DFT results

TASK predicts that the aluminum gallium tin iodide AlGaSnI6 in R3 (+1% [1-100] uniaxial strain, lateral dimensions fixed) has a computed direct band gap of 3.297 eV.

DFT-HSE06 gives AlBAs2 in P-4m2 a computed direct band gap of 1.468 eV.

HSE12s predicts that dilithium oxide in P42/mnm has a computed direct band gap of 5.490 eV.

B3LYP gives In4GaAs3Sb2 in R3m a computed direct band gap of 0.353 eV.

SCAN gives MgCdO2 in R-3m a computed direct band gap of 2.379 eV.

DFT-HSE06 predicts that HgAlAsSe in R3m has a computed direct band gap of 1.098 eV.

LDA+U gives zinc metavanadate in Amm2 (+2% biaxial strain parallel to (001), zero out-of-plane strain) a computed direct band gap of 2.123 eV. Experimentally, unstrained ZnV2O6 (C2/m) has a smallest direct gap of 2.6 eV (powder, diffuse reflectance).

DFT-HSE06 gives bismuth orthoniobate in C2 a computed direct band gap of 4.608 eV and a median of the optical transition energies of 7.869 eV. In experiments on BiNbO4 (P-1), the optical gap is 3.36 eV (at an unstated temperature, by diffuse reflectance, on a polycrystal).

r2SCAN+D3(BJ) predicts that hafnium(IV) silicate in I41/amd has a computed direct band gap of 6.409 eV.

DFT-HSE06 predicts that SiGe in P3m1 (+4.5% biaxial strain parallel to (0001), zero out-of-plane strain) has a computed direct band gap of 0.512 eV, an E_strain of 53.90 meV per atom and an avg. in-plane stress (+ = tension) of 8.095 GPa.

HISS+SOC gives the indium aluminum phosphide In3AlP4 in I-42m (-2.4% biaxial strain parallel to (100), zero out-of-plane strain) a computed direct band gap of 2.526 eV. As measured, In3AlP4 (alloy, P63mc) has a band gap of 2.05 eV (nanostructure, 300 K, cathodoluminescence).

DD-r2SCANH predicts that ferroelectric LiNbO3 in R3c (+2.4% uniaxial strain along [0001]) has a computed direct band gap of 5.792 eV. In the lab, unstrained LiNbO3 (R3c) shows a smallest direct gap of 3.8 eV (single crystal, optical absorption).